Computed values

formula & space group & system & lab value & method & result \\
\hline
CH6BF4N3 & No. 160 & at 2 GPa & CH6BF4N3 (R3m) at ambient pressure: optical gap = 6.42 eV (UV transmission cut-off edge) & PBEsol+D3(BJ) & calculated band gap 5.6 eV \\
PtHf3Se8 & No. 2 & P-1 order & - & rev-vdW-DF2 & calculated band gap 0.2 eV \\
AsSb5 & No. 8 & -0.8% biaxial strain in the (001) plane & - & rev-vdW-DF2 & volume 31 Å³ per atom \\
NbS & P-6m2 & +1.5% uniaxial strain along [1-100] & - & PBEsol+DMFT & largest lasting moment of a d shell in the paramagnet 0.121 μB; largest instantaneous moment of a d shell 1.719 μB; mass enhancement of the quasiparticles 1.123 \\
NiAl3 & Pmmm & - & - & LDA & volume 13 Å³ per atom \\
Ca3SiO & Imma & +1% uniaxial strain along [100] & unstrained Ca3SiO (Imma): band gap = 0.87 eV (powder, diffuse reflectance) & HSEsol & calculated band gap 0.5 eV \\
PtPdGe2 & Pmn21 & +0.75% biaxial strain in the (001) plane & - & r2SCAN & lattice constant a 3.682 Å; lattice constant b 5.805 Å; lattice constant c 6.141 Å; density 11.30 g/cm³; mean distance to the nearest neighbour 2.490 Å; shortest distance from Pt to its first shell of neighbours 2.498 Å \\
Cu2ZnGaTe4 & I-4 & - & - & SevenNet-l3i5 (machine-learned potential) & shear modulus (Hill average) 16.92 GPa; Young's modulus (Hill average) 45.10 GPa; elastic constant C11 56.87 GPa; elastic constant C12 39.01 GPa; elastic constant C13 38.72 GPa; elastic constant C33 57.55 GPa \\